formula  space group  system  experiment  theory  remark  result
Ti₂TaNb₈  #12  (110) slab, 8.6 Å thin film  -  r2SCAN  -  density of states within about 0.2 eV of the Fermi energy 1.343 states/eV per atom
D03 Fe₃Si  -  -  ordered moment = 2.4 μB (for Fe)  PBEsol  -  density of states within about 0.4 eV of the Fermi energy 0.930 states/eV per atom; degree of spin polarisation around E_F 20.69 %; largest local magnetic moment (spin contribution) 2.482 μB
SrZnGa₂Sn  #44  (100) slab, 4.5 Å thin film  -  rMS-RPBEl  -  work function φ 3.66 eV
AuGa2Se4  P-42m  Fe substituting for Ga, 1 in 8  -  HSE12s  -  density of states within about 0.4 eV of the Fermi energy 0.327 states/eV per atom
GeBiTe₃  #2  neutral Te vacancy (3-fold site), 30-atom supercell, referenced to the pure elements  -  HSE06  doubtful: it includes the strain energy of another functional's geometry  E_f 0.11 eV
CoAu₂CuSn₄  #10  Pt substituting for Cu, 1/4 substitution  -  optB88-vdW  -  density of states within about 0.4 eV of the Fermi energy 0.495 states/eV per atom
Na₂UO₃  #12  (010) slab, 15.3 Å thin film  -  vdW-DF2  doubtful: it includes the strain energy of another functional's geometry  γ_surf 1.15 J m-2
RuRh₇  #225  -  -  r2SCAN  -  lattice parameter a 7.595 Å